Calculated properties

Ag11As (C2/m, No. 12), ISPIN = 1
functional: r2SCAN
calculated band gap Eg: 0.00 eV

defect chalcopyrite ZnIn2Se4
functional: HSE06
calculated band gap Eg: 1.95 eV
expt.: band gap = 1.82 eV

beta-SnSe (Cmcm, No. 63)
functional: HSE06
calculated band gap Eg: 0.52 eV
expt.: SnSe (orthorhombic distorted rock salt): band gap = 0.9 eV (300 K, indirect)

CaPbS2 (P4/mmm, No. 123)
functional: r2SCAN+rVV10
calculated band gap Eg: 0.89 eV

Ca2Ge (Pnma, No. 62)
functional: HSE06
calculated band gap Eg: 0.74 eV

ordered Cs0.25Rb0.75CdCl3 (Pm, No. 6)
functional: HSE06
calculated band gap Eg: 5.15 eV

AgZn2AlTe4 (I-42m)
functional: DD-r2SCANH with spin-orbit coupling
calculated band gap Eg: 2.03 eV

Y3AuO6 (P-1)
functional: HSE06
calculated band gap Eg: 3.60 eV

Na5PS4Br2 (Amm2, No. 38)
functional: r2SCAN+rVV10
calculated band gap Eg: 3.05 eV

HfFeSn (F-43m, No. 216)
functional: r2SCAN
calculated band gap Eg: 0.00 eV

Cs2CaSnBr6 (P2_1/c, No. 14)
functional: HSE06 with spin-orbit coupling
calculated band gap Eg: 1.86 eV

MoS3 (P2_1/m, No. 11)
functional: rev-vdW-DF2
calculated band gap Eg: 0.00 eV